Ga2Ni4FeMn (P4/mmm) by DFT-r2SCAN => density of states within about 0.2 eV of the Fermi level 0.410 states/eV per atom, spin polarisation near the Fermi level -18.27 %, largest spin moment on one atom 3.735 μB
MnP2Se2 (P-3m1) by rMS-RPBEl (remark: doubtful) => spin polarisation near the Fermi level -29.83 %
MgSnPBi (I212121) by PET-OMat-S (machine-learned potential) => shear modulus (Hill average) 16.89 GPa, Young's modulus (Hill average) 44.07 GPa, Poisson's ratio (Hill average) 0.304, longitudinal speed of sound in a polycrystal 3.436 km/s, transverse speed of sound in a polycrystal 1.822 km/s, elastic Debye temperature 192.5 K
rock-salt NaCl (Fm-3m) by DFT (LDA) (remark: without LO-TO splitting) => highest zone-center phonon 193 cm⁻¹; vs experimental value: NaCl (Fm-3m): highest zone-centre phonon = 164 cm⁻¹ (film, far-infrared transmission)
CaF2-type Al2Pt, uniaxial strain ∥ [111]: +2% by DFT-r2SCAN => density of states within about 0.2 eV of the Fermi level 0.379 states/eV per atom, mean Fermi velocity 10.28 10⁵ m/s, energy relative to the unstrained cell 3.320 meV/atom, uniaxial stress, positive in tension 2.886 GPa
Bi2GeO5 (Cmc21), biaxially strained by +2% in the (100) plane by DFT-HSE06 => theoretical band gap 3.60 eV; vs experimental value: Bi2GeO5 (orthorhombic, Cmc21): optical gap = 3.35 eV (powder, nanostructure, from absorption edge near 370 nm, nanosheet microflowers, UV-vis diffuse reflectance)
Fe3Ta2Hf (P4/mmm) by DFT-r2SCAN => volume 14.7 Å³ per atom
Al5CuAgPt (P3m1) by OFR2 => volume 15.6 Å³ per atom